Simulation summary

According to r2SCAN, ordered ZnSe0.75S0.25 (R3m) has a volume per atom of 21.9 Å3/atom.

At the HSE06 level, Nd2O3 (R-3c) shows a volume per atom of 16.6 Å3/atom. Experimentally, Nd2O3 (P321) has a volume of 15.35 Å³/atom (diffraction).

At the r2SCANh level, Tl3TaO4 (P6_3) shows a volume per atom of 25.0 Å3/atom.

At the r2SCAN level, Li5Ba3Cu2 (P4/mbm) shows a volume per atom of 29.8 Å3/atom.

According to r2SCAN, ScGa(BO3)2 (R-3) has a volume per atom of 9.3 Å3/atom.

According to r2SCAN+rVV10, CuCd2GaTe4 (I-42m) has a volume per atom of 30.6 Å3/atom.

At the r2SCAN level, Suzuki-type Na6CdCl8 shows a volume per atom of 23.5 Å3/atom.

According to r2SCAN, Ni7Sn8 (P2/m) has a volume per atom of 17.0 Å3/atom.

At the r2SCAN level, cochromite (CoCr2O4) shows a volume per atom of 10.3 Å3/atom. Experimentally, it has a volume of 10.34 Å³/atom (diffraction).

According to r2SCAN, Zr2RhAl3 (R-3m) has a volume per atom of 17.1 Å3/atom.

At the r2SCAN+U level, NiS3O9 (Cc) shows a volume per atom of 13.9 Å3/atom.

According to HSE06+D3, Au2(SeO3)2(SeO4) (Cmc2_1) has a volume per atom of 14.6 Å3/atom.

According to HSE06, Sc3SbO7 (Cmcm) has a volume per atom of 11.4 Å3/atom.

According to r2SCAN+rVV10, PdPS (Pbcn) has a volume per atom of 18.1 Å3/atom.

At the r2SCAN+U level, CaVO2 (R-3m) shows a volume per atom of 11.6 Å3/atom.

According to r2SCAN+rVV10, BiInTe (Pbam) has a volume per atom of 34.9 Å3/atom.